Calculated properties

| Crystal | Space group | System | Functional | Result | experiment |
|---|---|---|---|---|---|
| orthorhombic barium copper oxide Ba2CuO3 | Immm | biaxially strained by -0.75% in the (001) plane | MACE-MPA-0 (machine-learned potential) | wavenumber of the lowest-lying optical phonon at the Brillouin zone centre (negative if imaginary) 86.15 cm-1 | - |
| tetragonal RhBaGeSi2 | I4mm | - | DFT-PBEsol | wavenumber of the lowest-lying optical phonon at the Brillouin zone centre (negative if imaginary) 120.5 cm-1; phonon resistivity ρph perpendicular to c at T = 300 K 31.04 μΩ cm; ρph(300 K) along c 27.87 μΩ cm; e-ph coupling constant 0.426; mean free path le of conduction electrons at 300 K 7.507 nm | - |
| tetragonal sodium copper carbide NaCuC2 | P4/mmm | - | DFT-HSE06 | wavenumber of the lowest-lying optical phonon at the Brillouin zone centre (negative if imaginary) 98.46 cm-1 | - |
| tetragonal ordered In0.5Al0.5As0.5P0.5 | P-4m2 | - | DFT-PBEsol | wavenumber of the lowest-lying optical phonon at the Brillouin zone centre (negative if imaginary) 54.48 cm-1; average κL at 300 K 17.58 W m-1 K-1; κph(300 K) perpendicular to the c axis 20.10 W m-1 K-1; average κL at 300 K (isotopically pure) 17.61 W m-1 K-1 | - |
| FePt | Amm2 | - | MACE-MPA-0 (machine-learned potential) | wavenumber of the lowest-lying optical phonon at the Brillouin zone centre (negative if imaginary) 81.32 cm-1 | - |
| monoclinic TaSi3Ge4 | Pm | - | DFT-PBEsol | wavenumber of the lowest-lying optical phonon at the Brillouin zone centre (negative if imaginary) -33.58 cm-1 | - |
| trigonal ordered Cd0.25Hg0.375Zn0.375Se | P3m1 | - | DFT-PBEsol | wavenumber of the lowest-lying optical phonon at the Brillouin zone centre (negative if imaginary) 15.91 cm-1; average κL at 300 K 1.086 W m-1 K-1; κph(300 K) perpendicular to the c axis 1.305 W m-1 K-1; average κL at 300 K (isotopically pure) 1.100 W m-1 K-1 | - |
| rhombohedral barium tin oxide BaSnO3 | R-3 | - | r2SCAN+D3(BJ)-ATM | wavenumber of the lowest-lying optical phonon at the Brillouin zone centre (negative if imaginary) 103.6 cm-1; average high-frequency dielectric constant 3.755; direction-averaged n(0) 1.938; refractive index difference ne − no -0.063 | BaSnO3 (cubic perovskite, Pm-3m): electronic permittivity 4.3 (single crystal, 300 K, spectroscopic ellipsometry), refractive index 1.92 (single crystal, at 1800 nm) |
| trigonal ordered LiBa0.5Ca0.5Sb | P-3m1 | - | DFT-PBEsol | wavenumber of the lowest-lying optical phonon at the Brillouin zone centre (negative if imaginary) 71.72 cm-1 | - |
| rhombohedral NaGeAs | R3m | - | DFT (LDA) | wavenumber of the lowest-lying optical phonon at the Brillouin zone centre (negative if imaginary) 105.9 cm-1 | - |
| orthorhombic ThOF2 | Pmmn | - | DFT-r2SCAN | wavenumber of the lowest-lying optical phonon at the Brillouin zone centre (negative if imaginary) 19.52 cm-1 | - |
| Sn3GeSe4 | Cm | - | DFT-PBEsol | wavenumber of the lowest-lying optical phonon at the Brillouin zone centre (negative if imaginary) 19.59 cm-1 | - |
| In7N2P4As | R3m | -2.25% uniaxial strain along [11-20], other dimensions held | DFT-r2SCAN | wavenumber of the lowest-lying optical phonon at the Brillouin zone centre (negative if imaginary) 28.15 cm-1 | - |
| rhombohedral potassium lanthanum sulfide KLaS2 | R-3m | - | PET-OMat-S (machine-learned potential) | wavenumber of the lowest-lying optical phonon at the Brillouin zone centre (negative if imaginary) 87.15 cm-1 | - |
| cubic Hf-Ag-Zn compound HfAgZn2 | F-43m | - | DFT-PBEsol | wavenumber of the lowest-lying optical phonon at the Brillouin zone centre (negative if imaginary) 128.4 cm-1; e-ph coupling constant 0.466; mean free path le of conduction electrons at 300 K 6.095 nm | - |
| ZrVSn | P4/nmm | - | DFT-PBEsol | wavenumber of the lowest-lying optical phonon at the Brillouin zone centre (negative if imaginary) 78.98 cm-1 | - |